Calculated properties

## MgZnO2 (P3m1), +4.5% shear strain between [1-100] and [11-20]
r²SCAN results
remark: without LO-TO splitting
highest Γ-point phonon frequency: 547 cm^-1

## HfNb3Si4 (#6)
PET-OMat-S (machine-learned potential) results
remark: without LO-TO splitting
highest Γ-point phonon frequency: 440 cm^-1

## hexagonal close-packed osmium
GGA-PBEsol results
remark: without LO-TO splitting
highest Γ-point phonon frequency: 221 cm^-1

## rock-salt AgCl (Fm-3m), -3% biaxial strain in the (110) plane
GGA-PBEsol results
remark: without LO-TO splitting
highest Γ-point phonon frequency: 160 cm^-1
measured: unstrained AgCl (Fm-3m): highest zone-centre phonon 105 cm⁻¹ (290 K, far-infrared reflection)

## BiAlSe3 (R3c)
MACE-MPA-0 (machine-learned potential) results
remark: without LO-TO splitting
highest Γ-point phonon frequency: 239 cm^-1

## BeSiN2 (P-6m2)
GGA-PBE results
remark: without LO-TO splitting
highest Γ-point phonon frequency: 1023 cm^-1

## InScO3 (#194), in the InGaO3 lattice
PET-OMat-S (machine-learned potential) results
remark: without LO-TO splitting
highest Γ-point phonon frequency: 729 cm^-1

## Co2GaAl (P4/mmm), +2% biaxial strain in the (110) plane, other dimensions held
GGA-PBE results
remark: without LO-TO splitting
highest Γ-point phonon frequency: 330 cm^-1

## aluminum thiophosphate (#23), biaxially strained by +0.8% in the (001) plane
r²SCAN+D3(BJ) results
remark: without LO-TO splitting
highest Γ-point phonon frequency: 588 cm^-1

## Al4AsP3 (#215), biaxially strained by +1.5% in the (111) plane
GFN1-xTB (tight binding) results
remark: without LO-TO splitting
highest Γ-point phonon frequency: 372 cm^-1

## HfTiN2 (#123), uniaxial strain ε = +0.8% along [110]
PET-OMat-S (machine-learned potential) results
remark: without LO-TO splitting
highest Γ-point phonon frequency: 540 cm^-1

## NiLi (#221)
GGA-PBE results
remark: without LO-TO splitting
highest Γ-point phonon frequency: 431 cm^-1

## In3BN4 (#6)
GFN1-xTB (tight binding) results
remark: without LO-TO splitting
highest Γ-point phonon frequency: 895 cm^-1

## titanium orthosilicate (#65), biaxially strained by -0.5% in the (001) plane
rigid-ion Morse (force field) results
remark: without LO-TO splitting
highest Γ-point phonon frequency: 962 cm^-1

## GaInY2N4 (P4/mmm)
PET-MAD-S 1.6 (machine-learned potential) results
remark: without LO-TO splitting
highest Γ-point phonon frequency: 697 cm^-1

## hcp ruthenium, biaxially strained by -3.6% in the (11-20) plane
r²SCAN results
remark: without LO-TO splitting
highest Γ-point phonon frequency: 320 cm^-1

## Cs2MoNaF6 (#225), biaxially strained by +2.4% in the (111) plane
GGA-PBE results
remark: without LO-TO splitting
highest Γ-point phonon frequency: 471 cm^-1

## zinc-blende indium arsenide (#216), under biaxial strain of -3% in the (001) plane, other dimensions fixed
GFN1-xTB (tight binding) results
remark: without LO-TO splitting
highest Γ-point phonon frequency: 258 cm^-1
measured: unstrained InAs (F-43m): highest zone-centre phonon 217 cm⁻¹ (at room temperature, by Raman scattering)

## Ca2CdSb (Amm2)
PET-OMAD-S (machine-learned potential) results
remark: without LO-TO splitting
highest Γ-point phonon frequency: 171 cm^-1

## rock-salt titanium nitride (#225), uniaxial strain ε = -1% along [001]
PBE+D3(BJ)-ATM results
remark: without LO-TO splitting
highest Γ-point phonon frequency: 561 cm^-1

## Mg3BiPAs2 (#187), at p = 2 GPa
GGA-PBEsol results
remark: without LO-TO splitting
highest Γ-point phonon frequency: 432 cm^-1

## NbCo2Al (#123)
r²SCAN results
remark: without LO-TO splitting
highest Γ-point phonon frequency: 359 cm^-1

## MgGeN2 (R3m), -0.8% biaxial strain in the (0001) plane
r²SCAN results
remark: without LO-TO splitting
highest Γ-point phonon frequency: 845 cm^-1

## fluorite-type cobalt disilicide, biaxially strained by -0.8% in the (001) plane
GFN1-xTB (tight binding) results
remark: without LO-TO splitting
highest Γ-point phonon frequency: 344 cm^-1